Calculated properties

We ran GGA-PBEsol on Sr2BiSbO4BrCl in No. 6 and found that its harmonic average of the effective mass of holes over crystal directions is 1.423 m_0.
In the lab, N2 (Pa-3) shows an optical gap of 8.5 eV (film, 6 K, VUV absorption). We ran rev-vdW-DF2 on alpha-N in No. 205 and found that its calculated minimum vertical band gap is 7.133 eV.
We ran SevenNet-l3i5 (machine-learned potential) on hexagonal CrSi2 and found that its lowest zone-center optical phonon frequency (negative if imaginary) is 121.2 cm-1.
We ran GGA-PBEsol on Ge2STe in No. 160 (+1.5% biaxial strain in the (0001) plane, other dimensions held) and found that its energy difference ΔE with respect to the unstrained lattice is 4.053 meV atom⁻¹ and its half-trace of the in-plane stress tensor (compression negative) is 2.052 GPa.
When KTlI2 in No. 166 (at 6 GPa) is calculated with r²SCAN, the electron band mass is 0.66 m_0.
We ran DFT-LDA on Ca2RuCoSn4 in Amm2 and found that its DOS near EF (about ±0.2 eV) is 0.549 states/eV per atom.
When LuAg2O4 in No. 88 (on the lattice of LuCu2O4) is calculated with r²SCAN (remark: doubtful: the cells may be in different spin or electronic states, so their differences needn't come from the stated change), the DOS near EF (about ±0.4 eV) is 0.483 states/eV per atom.
We ran DFT-LDA on Mn3Pd in No. 115 and found that its DOS near EF (about ±0.4 eV) is 1.168 states/eV per atom and its largest atomic spin magnetic moment is 2.686 μ_B.
When HfMnRhNi in No. 216 is calculated with PET-OMat-S (machine-learned potential) (remark: doubtful: the cell is unstable against strain in DFT), the second-order elastic constant C11 is 130.3 GPa, the second-order elastic constant C12 is 154.1 GPa and the second-order elastic constant C44 is 73.52 GPa.
When Sr2CrTaO6 in P4/mbm (spins alternating (100) planes) is calculated with GGA-PBEsol, the mean atomic volume is 12.0 Å³/atom.
We ran HSE on AlB4N5 in No. 82 (+3% uniaxial strain along [001]) and found that its electron band mass is 0.40 m_0.
We ran PET-OMat-S (machine-learned potential) on Nb5CoZn4 in No. 123 and found that its lowest zone-center optical phonon frequency (negative if imaginary) is 57.32 cm-1.
When Ag2HgSnSe4 in No. 31 (-2% uniaxial strain along [001]) is calculated with GGA-PBEsol, the calculated energy band gap is 0.00 eV.
When IrCoAl2 in No. 123 (+2% biaxial strain in the (001) plane) is calculated with GGA-PBEsol, the DOS near EF (about ±0.2 eV) is 0.321 states/eV per atom, the mean magnitude of the group velocity on the Fermi surface is 3.974 10⁵ m/s, the spin polarization P close to the Fermi level is 16.15 %, the largest atomic spin magnetic moment is 0.319 μ_B, the energy difference ΔE with respect to the unstrained lattice is 11.50 meV atom⁻¹ and the half-trace of the in-plane stress tensor (compression negative) is 7.432 GPa.
We ran GGA-PBEsol on RbMgCuTe2 in No. 119 and found that its electron band mass is 0.16 m_0.
Experiment gives unstrained Ba2YNbO6 (Fm-3m) a band gap of 3.8 eV (powder, diffuse reflectance). We ran GGA-PBEsol on cubic double perovskite Ba2YNbO6 (-0.5% uniaxial strain along [111]) and found that its calculated minimum vertical band gap is 3.012 eV.
As measured, CO2 (Pa-3) at ambient pressure has a volume of 14.82 Å³/atom (150 K, diffraction). We ran DFT-LDA on CO2 in No. 136 (at 4 GPa) and found that its mean atomic volume is 10.1 Å³/atom.
When Ba2SnWS6 in No. 31 is calculated with AM05, the calculated energy band gap is 0.33 eV.
We ran HSE06+D3(BJ) on C12H24MnN6O2S4 in No. 14 (at 4 GPa) and found that its largest atomic spin magnetic moment is 4.518 μ_B.
When Mg2Pt2ZnIn in No. 115 (at 2 GPa) is calculated with DFT-LDA, the DOS near EF (about ±0.2 eV) is 0.403 states/eV per atom.
We ran DFT-LDA on Ba2CuO3 in No. 71 (+2.4% biaxial strain in the (001) plane) and found that its DOS near EF (about ±0.2 eV) is 0.111 states/eV per atom, its energy difference ΔE with respect to the unstrained lattice is 8.892 meV atom⁻¹ and its half-trace of the in-plane stress tensor (compression negative) is 3.767 GPa.
We ran DFT-LDA on C2N4O4Te3 in No. 15 and found that its calculated energy band gap is 0.69 eV.
When Sn3Pb4SeTe6 in No. 12 is calculated with PET-OMat-S (machine-learned potential), the arithmetic mean of the Voigt and Reuss shear moduli is 18.19 GPa, the polycrystalline Young's modulus (Hill) is 47.26 GPa, the Hill-averaged Poisson ratio is 0.299, the polycrystalline P-wave velocity is 2.981 km s⁻¹, the aggregate shear-wave velocity VS is 1.595 km s⁻¹ and the elastic-constant Debye temperature TD is 164.2 K.
When LaNiAs2 in No. 129 (+2% biaxial strain in the (001) plane) is calculated with HISS+SOC, the calculated energy band gap is 0.00 eV.